Calculated properties

| Formula | Symmetry | System | Method | Result | experiment |
|---|---|---|---|---|---|
| CsO3Cl | P21/m | - | DFT (LDA) | volume 19.9 Å³/atom | CsO3Cl (R3m): volume = 19.67 Å³/atom (298 K, diffraction) |
| rhombohedral SrSc$_{2}$NbO$_{6}$ | R32 | - | SevenNet-l3i5 (machine-learned potential) | formation energy -2.90 eV/atom | - |
| monoclinic Cd$_{5}$Se$_{4}$Te | C2/m | under 0.5 GPa pressure | LAK | density of states within about 0.2 eV of the Fermi level 0.077 states/eV per atom | - |
| trigonal Li$_{2}$CaMgP$_{2}$O$_{8}$ | P$\bar{3}$ | - | DFT-PBE | volume 10.7 Å³/atom | - |